Crystal & Space group & System & observed & Functional & Result \\
\hline
Sc2NbVIr4Sb4 & I-4 & - & - & r2SCAN meta-GGA & formation energy per atom -0.87 eV per atom \\
hafnium zirconate & Pmma & temperature: 300 & - & r2SCAN meta-GGA & lattice thermal conductivity along the c axis at room temperature (BTE, r2SCAN) 6.28 W/m·K \\
Al12W5N13 & I-4m2 & - & - & r2SCAN meta-GGA & net magnetic moment μ 0.00 Bohr magnetons per atom \\
Bi2Ge3Te6 & R-3m & - & Bi2Ge3Te6 (R3m): volume 28.37 Å³/atom (diffraction) & r2SCAN+rVV10 & V/N 30.2 A^3/atom \\